First-principles data

zinc tin nitride (ZnSnN2) (space group R3m, No. 160) | DFT-PBE | cell length a 3.425 Å | length of lattice vector c 16.62 Å
AgAsIIn(11-20) slab (space group R3m, No. 160), t_film = 6.5 Å | PET-OMat-S+D3(BJ) (machine-learned potential) | surface energy per unit area 0.4 J/m²
ordered Cs0.25Rb0.75I0.5Br0.5 (space group I4/mmm, No. 139) | vdW-DF | atomic volume 49 Å^3/atom
ZrTi4N5 (space group R-3m), neutral B interstitial, 40-atom cell | DFT-PBEsol | maximum host-atom displacement Δr_max 0.449 Å
ordered Cd0.25Zn0.75O (space group Amm2, No. 38) | DFT (LDA) | formation energy per atom -1.6 eV per atom
zinc-blende aluminum phosphide(110) slab, t_film = 9.7 Å | DFT-HSE06 | VBM depth below vacuum 6.2 eV
Ga2NP (space group P3m1) | WC | density of states N(E) averaged over approximately E_F ± 0.4 eV 0.080 states/eV per atom
Mo2NbW2 (space group Fmmm, No. 69) | MACE-MPA-0 (machine-learned potential) (remark: without LO-TO splitting) | highest Γ-point phonon frequency 218 cm⁻¹
NZr2 (space group P42/mnm, No. 136), S_N defect, on 1 of 8 sublattice sites | DFT-r2SCAN (remark: doubtful) | substitutional energy 1.2 eV
S2Se2TaW (space group P-6m2, No. 187) | PBE+D3(BJ) (remark: doubtful) | density of states N(E) averaged over approximately E_F ± 0.4 eV 0.387 states/eV per atom
Ge3MoSi3W2 (space group C2, No. 5) | PW91 | formation energy per atom -0.1 eV per atom
CdMgW2O8 (space group P2), neutral Mg-on-W antisite (4-fold site), 24-atom cell | DFT-PBE | average outward breathing displacement of the defect's nearest neighbours 0.135 Å | maximum host-atom displacement Δr_max 0.155 Å
Au2O3 (space group Fdd2), (010) surface, 13.0 Å film | HSE06@PBE (remark: doubtful: the step to a band edge, which was taken from another method's bands, may not hold here) | calculated E_g 1.1 eV
CoCu (space group P-6m2), (11-20) surface, 6.1 Å film | DFT-PBEsol (remark: doubtful) | electron spin polarization in an energy window around E_F -73.31 %
yttrium oxide (Y2O3), (0001) surface slab, thickness ~10 Å, Al replacing the outermost Y atoms | DFT-PBEsol | E_vac − E_CBM 2.2 eV
Cs2F6FeNa(110) slab (space group Fm-3m, No. 225), t_film = 6.1 Å | DFT-PBEsol | magnetization M 0.5 μ_B/atom
NaAsF6 (space group Fm-3m), (001) surface, 8.1 Å film | DFT-HSE06 | E_vac − E_CBM 4.0 eV
ordered Mg0.2Cd0.8Se0.4Te0.6(100) slab (space group I-4m2, No. 119), t_film = 9.0 Å | MACE-MPA-0 (machine-learned potential) | surface energy per unit area 0.2 J/m²
LiFe6Ge4 (space group R-3m) | DFT-PBEsol (remark: not the ground state) | cell length a 4.944 Å | length of lattice vector c 19.05 Å | ρ_calc 7.813 g/cc | mean nearest-neighbor separation 2.416 Å | minimum distance between any two atoms 2.405 Å; vs lab value: a = 5.052, c = 19.675 Å (powder X-ray diffraction); LiFe6Ge4 (monoclinic, C2/m): density 7.1 g/cm³ (directly measured, not X-ray density)
SnO (space group Pmn21), sheet, 4 layers | HSE06@PBE | VBM depth below vacuum 5.5 eV; vs lab value: SnO (P4/nmm): ionisation energy 4.65 eV (film, p-type, measured in air, photoelectron spectroscopy in air)
BiIn2Te3(10-10) slab (space group P-3m1, No. 164), t_film = 15.3 Å | DFT-PBE (remark: doubtful) | density of states N(E) averaged over approximately E_F ± 0.2 eV 0.312 states/eV per atom
ordered Sc0.5In0.5N (space group C2/m, No. 12) | DFT-PBEsol | formation energy per atom -0.9 eV per atom
3R-silver indium oxide, Ge_In defect, on 1 of 7 sublattice sites | DFT-PBEsol | cell length a 3.240 Å | length of lattice vector c 18.92 Å | mean distance between the dopant and its 6 nearest neighbours 1.950 Å | relative change in volume per atom -2.056 %
Sc2Ge2S5 (space group P-3m1) | DFT (LDA) | bulk modulus B_0 54 GPa